{"compound": "La2RhPt3Ge4", "space_group": "P-4m2", "method": "PET-OMAD-S (machine-learned potential)", "lowest optical phonon at the zone centre (negative if imaginary) [cm⁻¹]": 53.56}
{"compound": "AgCd6Sn", "space_group": "#123", "method": "DFT (r2SCAN)", "calculated band gap [eV]": 0.00}
{"compound": "F6RbRe", "space_group": "#225", "method": "DFT (r2SCAN)", "calculated band gap [eV]": 0.00}
{"compound": "Ti3Pb", "space_group": "Pm-3m", "method": "v2-sregTM", "density of states within about 0.2 eV of the Fermi level [states/eV per atom]": 1.474, "mean Fermi velocity [10⁵ m/s]": 1.828}
{"compound": "TaNbCo2", "space_group": "P21/m", "method": "DFT-PBEsol", "volume [Å³/atom]": 13.9}
{"compound": "SeTeW", "space_group": "#2", "system": "C2/m atomic arrangement", "method": "HSE06+D3(BJ)", "calculated band gap [eV]": 0.00}
{"compound": "Fe3Ir5CoNi", "space_group": "Pm", "method": "PET-OMat-S (machine-learned potential)", "energy of formation [eV/atom]": -0.03}
{"compound": "C4F2O2Tl", "space_group": "#2", "system": "uniaxial strain ε = -1.5% along [010]", "method": "DFT-PBEsol", "volume [Å³/atom]": 13.7, "expt.": "unstrained C4F2O2Tl (P-1): volume = 13.59 Å³/atom (293 K, diffraction)"}
{"compound": "AlGaIn4Pd2", "space_group": "#187", "method": "r²SCAN+rVV10", "remark": "doubtful: it includes the strain energy of another functional's geometry", "energy of formation [eV/atom]": -0.22}
{"compound": "WRu5Al4", "space_group": "P4/mmm", "system": "at 5 GPa", "method": "DFT (r2SCAN)", "lattice constant a [Å]": 2.979, "lattice constant c [Å]": 15.03, "density [g/cm³]": 9.923, "mean distance to the nearest neighbour [Å]": 2.572, "mean distance from the W site to its 8 nearest neighbours [Å]": 2.635}
{"compound": "CrMoV2", "space_group": "#123", "method": "rMS-RPBEl", "density of states within about 0.2 eV of the Fermi level [states/eV per atom]": 0.845, "mean Fermi velocity [10⁵ m/s]": 5.147}
{"compound": "C2FeSc", "space_group": "#38", "system": "in the unit cell of ErFeC2", "method": "SevenNet-0 (machine-learned potential)", "shear modulus (Hill average) [GPa]": 40.83, "Young's modulus (Hill average) [GPa]": 108.8, "Poisson's ratio (Hill average)": 0.332, "longitudinal speed of sound in a polycrystal [km/s]": 6.125, "transverse speed of sound in a polycrystal [km/s]": 3.072, "elastic Debye temperature [K]": 448.4}
{"compound": "Sn3GeO8", "space_group": "Pmmm", "system": "+0.5% biaxial strain in the (010) plane", "method": "DFT (LDA)", "calculated band gap [eV]": 0.47}
{"compound": "Ce2HfO6", "space_group": "#164", "system": "uniaxial strain ε = -2% along [0001]", "method": "DFT (r2SCAN)", "volume [Å³/atom]": 12.4}
{"compound": "Ag8Li", "space_group": "#164", "method": "SG4", "density of states within about 0.2 eV of the Fermi level [states/eV per atom]": 0.270}
{"compound": "GeTi3", "space_group": "#223", "method": "PET-OMat-S (machine-learned potential)", "lowest optical phonon at the zone centre (negative if imaginary) [cm⁻¹]": 125.1}
{"compound": "CMo10Si6", "space_group": "#162", "method": "PET-OMat-S (machine-learned potential)", "energy of formation [eV/atom]": -0.33}
{"compound": "post-perovskite MgGeO3", "space_group": "Cmcm", "method": "optB88-vdW", "calculated smallest direct gap [eV]": 2.798, "expt.": "MgGeO3 (Pbca): optical gap = 5.68 eV (polycrystal, 295 K, diffuse reflectance)"}
{"compound": "RuW", "space_group": "#221", "method": "AM05+SOC", "density of states within about 0.2 eV of the Fermi level [states/eV per atom]": 1.908, "largest spin moment on one atom [μB]": 0.345, "largest orbital moment on one atom, in size [μB]": 0.021}
{"compound": "B2O6SnZr", "space_group": "#148", "system": "in the unit cell of SnB2TiO6", "method": "hybrid DFT (HSE06)", "calculated smallest direct gap [eV]": 3.978}
{"compound": "Pt6SbZn", "space_group": "#123", "system": "biaxially strained by +1.2% in the (001) plane", "method": "DFT-PBEsol", "volume [Å³/atom]": 15.5}
{"compound": "CuGeZr", "space_group": "#129", "method": "DFT (r2SCAN)", "density of states within about 0.2 eV of the Fermi level [states/eV per atom]": 0.369}
{"compound": "FeNiPd", "space_group": "#12", "method": "r²SCAN+rVV10", "density of states within about 0.2 eV of the Fermi level [states/eV per atom]": 0.611, "spin polarisation near the Fermi level [%]": -58.39, "largest spin moment on one atom [μB]": 3.191}
{"compound": "Al2In3PSb4", "space_group": "#5", "method": "sX-LDA", "calculated smallest direct gap [eV]": 0.664, "median energy of the optical transitions [eV]": 3.306}
{"compound": "Ti2Mo", "space_group": "C2/m", "method": "DFT (r2SCAN)", "energy of formation [eV/atom]": -0.10}
{"compound": "C6H6F8O6", "space_group": "#15", "system": "P = 3 GPa", "method": "rVV10", "remark": "doubtful: the cell may not be fully relaxed", "calculated smallest direct gap [eV]": 4.708}
{"compound": "Mg2Pb6SSe6Te", "space_group": "#107", "system": "in the unit cell of Pb6Cd2TeSSe6", "method": "DFT (r2SCAN)", "mean distance to the nearest neighbour [Å]": 2.871, "mean distance from the Mg site to its 6 nearest neighbours [Å]": 2.963}
{"compound": "L12 Al3Ti", "space_group": "#221", "method": "rSCAN", "density of states within about 0.2 eV of the Fermi level [states/eV per atom]": 0.550, "mean Fermi velocity [10⁵ m/s]": 5.417}
{"compound": "Cd2Hg4SeTe5", "space_group": "#8", "method": "Stillinger-Weber (force field)", "bulk modulus [GPa]": 44}
{"compound": "CoNiSi4", "space_group": "#59", "system": "biaxially strained by +3% in the (100) plane", "method": "LAK", "density of states within about 0.4 eV of the Fermi level [states/eV per atom]": 0.193}
{"compound": "CNSc2Y6", "space_group": "#123", "system": "in the unit cell of Y6Ga2CN", "method": "OFR2", "calculated band gap [eV]": 0.00}
{"compound": "Co6Cu2FeNi", "space_group": "#38", "method": "PET-OMat-S (machine-learned potential)", "remark": "without LO-TO splitting", "top optical phonon [cm-1]": 274}